Simulation summary

Al5Co2 in P6_3/mmc
functional: DFT-r2SCAN
mean atomic volume: 13.5 Å^3/atom
lab value: volume = 13.67 Å³/atom (diffraction)

rhombohedral dibismuth tritelluride
functional: DFT-HSE06
calculated bandgap: 0.66 eV
lab value: band gap = 0.14 eV (rhombohedral)

CaY2BeO5 in Pna21
functional: DFT-r2SCAN
mean atomic volume: 11.2 Å^3/atom

Bi8Te3 (01-15) in R-3m
functional: DFT-r2SCAN
γ_surf: 0.36 J/m²

Ir2Co13 in P-1
functional: DFT-r2SCAN
shear modulus of elasticity: 107 GPa
Young's modulus E: 274 GPa

Ca3MgFe2(CO3)6 in P-1
functional: r2SCAN+U
ΔH_f: -2.18 eV per atom

Hf3Sr24GeO32 in Pm-3m
functional: G0W0 with spin-orbit coupling
calculated bandgap: 5.06 eV

Tl4Nb4O13 in R3m
functional: DFT-r2SCAN
mass density: 7.69 g/cm³
cohesive energy (E_coh): 5.58 eV per atom
Fermi-level density of states: 0.035 per eV per atom

ZnRh3Sm2 (02-21) in R-3m
functional: DFT-r2SCAN
WF: 3.53 eV

BiAl23In8P32 in P-42m
functional: r2SCANh
magnetic moment: 0.00 μ_B/atom

Co2Fe in I4/mmm
functional: DFT-r2SCAN
rms electron velocity at the Fermi level: 6.04 10⁵ m/s
plasma frequency along the a axis: 7.30 eV
plasma frequency ω_p along b: 7.30 eV
intraband plasma frequency for c-axis polarisation: 7.01 eV

Ni8Co3GeP8O32 in P1
functional: r2SCAN+U
mass density: 4.25 g/cm³
energy relative to competing phases: 31 meV atom⁻¹

Zr5Sn3C in P63/mcm
functional: r2SCAN+rVV10
B_0: 124 GPa

ZnZr3N in Cmcm
functional: DFT-r2SCAN
mean atomic volume: 17.1 Å^3/atom

Cd2HgTe3 (01-13) in P3m1
functional: r2SCAN+rVV10
remark: perhaps lowered by a distortion
γ_surf: 0.37 J/m²

VRh4Pt4 in I4/mmm, (211) surface
functional: DFT-r2SCAN
γ_surf: 2.48 J/m²

8H-carborundum (11-20)
functional: DFT-r2SCAN
γ_surf: 3.12 J/m²
lab value: SiC (hexagonal, P63mc): mean surface energy = 3 J/m²

Pt2CoFe in P4/mmm
functional: DFT-r2SCAN
mean atomic volume: 13.6 Å^3/atom

Ta2Be3 in Cmcm, (170) surface
functional: DFT-r2SCAN
γ_surf: 3.04 J/m²

BaHfF6 in Cmme
functional: DFT-HSE06
calculated bandgap: 9.53 eV

ScNbO4 (scandium orthoniobate) in C2/c
functional: DFT-HSE06
ΔH_f: -3.18 eV per atom

Sc3Ni2Ga9 in Immm
functional: r2SCAN+rVV10
ΔH_f: -0.56 eV per atom

GaZn2Ba3 in C2/c
functional: DFT-r2SCAN
mean atomic volume: 34.5 Å^3/atom

SnNi15Fe4 in P4/mmm
functional: DFT-r2SCAN
remark: the magnetic order is undecided
magnetic moment: 1.11 μ_B/atom

Sn4TeS3 (100) in Pmn2_1
functional: r2SCAN+rVV10
ionisation energy I at the semilocal level: 4.37 eV
electron affinity (semilocal DFT): 3.80 eV

Ba3Fe3TaSi2O14 in P321
functional: DFT-HSE06
calculated bandgap: 4.15 eV

InAsS4 in I-4, neutral indium monovacancy (VIn), under indium-rich conditions
functional: r2SCAN+rVV10
formation energy: 3.01 eV

Fe7InN2 in Fm-3m, (311) surface
functional: DFT-r2SCAN
γ_surf: 1.63 J/m²

CrS2 in P-3m1
functional: r2SCAN+rVV10
magnetic moment: 0.71 μ_B/atom

Mg16Zn7BeSe16S8 in Pm
functional: r2SCANh
ΔH_f: -1.35 eV per atom

Hf3Si in P4_2/n, compare: mixture
functional: PBEsol against the same mixture relaxed again
energy above the competing phase assemblage at the GGA-PBEsol level: 39 meV atom⁻¹

CaGe2O5 in Pbam
functional: DFT-HSE06
calculated bandgap: 4.89 eV